DFT results

[HSE06+D3(BJ)] monoclinic zinc metavanadate (ZnV₂O₆) [C2]: calculated VBM–CBM gap = 4.10 eV [measured: optical gap 2.09 eV (from a Tauc plot for an indirect gap, at an unstated temperature, by diffuse reflectance, on a powder)]
[optB88-vdW] CdMnSe2 [C2/m]: calculated VBM–CBM gap = 0.18 eV
[HSE06] wurtzite gallium antimonide, pressurized to 2 GPa: calculated VBM–CBM gap = 0.84 eV [measured: GaSb (P63mc): band gap 0.84 eV (nanostructure, monochromated valence EELS onset)]
[TPSS] orthorhombic ScPb₂BiO₆ [Amm2], in the ScPb₂TaO₆ lattice (remark: doubtful: the gap is so narrow that the bands may be crossed or inverted): calculated VBM–CBM gap = 0.12 eV
[PBEsol] tetragonal BaSrHf₂O₆ [P4/mmm], +3% equibiaxial strain in (001): calculated VBM–CBM gap = 3.35 eV
[GW (G0W0 from PBE)] hexagonal ordered W₀.₅Mo₀.₅S₂ [P6̄m2], +2% biaxial strain parallel to (0001), zero out-of-plane strain: calculated VBM–CBM gap = 1.08 eV [measured: unstrained W0.5Mo0.5S2 (alloy, P63/mmc): band gap 1.4 eV (photoluminescence at ambient conditions)]
[HSE06] In2GaAlSe6, sheet, +3% biaxial strain in its plane: calculated VBM–CBM gap = 1.94 eV
[HSE06@PBE] rhombohedral InGaS₃ [R3c] (remark: doubtful: the step to a band edge, which was taken from another method's bands, may not hold here): calculated VBM–CBM gap = 0.93 eV [measured: InGaS3 (P61): band gap 2.73 eV (imaging spectroscopic ellipsometry)]